At the DFT-r2SCAN level, ZnNi(CN)4 (Cmcm) (no spin) shows a theoretical VBM–CBM gap of 2.2 eV.
When Ag3SBr (cubic anti-perovskite, Pm-3m) is measured, the band gap is 0.97 eV (film, photothermal deflection spectroscopy). According to DFT-HSE06, antiperovskite silver sulfobromide has a theoretical VBM–CBM gap of 2.0 eV.